DFT results

At the DFT-PBE level, the (0001) face of hcp Li (5.1 Å thick film) shows a mean density of states in a window of roughly ±0.2 eV centred on EF of 0.535 states/eV per atom.
According to WC, the lanthanum osmium silicide LaOs2Si2 [I4/mmm, no. 139] has a mean density of states in a window of roughly ±0.2 eV centred on EF of 0.485 states/eV per atom.
At the DFT (LDA) level, MnCoGe [P63/mmc] shows a mean density of states in a window of roughly ±0.2 eV centred on EF of 0.730 states/eV per atom, a spin polarization around the Fermi energy of -10.42 % and a largest local magnetic moment (spin contribution) of 2.853 μ_B. Experimentally, it has an ordered moment of 2.4 μB (hexagonal Ni2In-type, for Mn, NMR).
According to DFT (LDA), the (001) surface of C49 TiSi2 [Cmcm] (3.6 Å film) (remark: doubtful) has a mean density of states in a window of roughly ±0.2 eV centred on EF of 0.692 states/eV per atom.
At the DFT-PBEsol level, Si2CGe [P3m1] shows a mean density of states in a window of roughly ±0.2 eV centred on EF of 0.252 states/eV per atom and a mean carrier speed at the Fermi energy of 5.413 10⁵ m/s.
According to DFT-PBEsol, a (110)-cut slab of titanium oxide TiO2 (thickness of about 10 Å, with substitution of the outermost O by S) has a mean density of states in a window of roughly ±0.2 eV centred on EF of 0.178 states/eV per atom, a spin polarization around the Fermi energy of 28.82 % and a largest local magnetic moment (spin contribution) of 0.190 μ_B.
According to DFT-PBEsol, the (0001) face of ReFe3 intermetallic [P63/mmc, no. 194] (8.0 Å thick film) (remark: doubtful) has a mean density of states in a window of roughly ±0.2 eV centred on EF of 1.525 states/eV per atom.
According to DFT-PBEsol, the (001) face of lautite (CuAsS) (8.0 Å thick film) has a mean density of states in a window of roughly ±0.2 eV centred on EF of 0.525 states/eV per atom.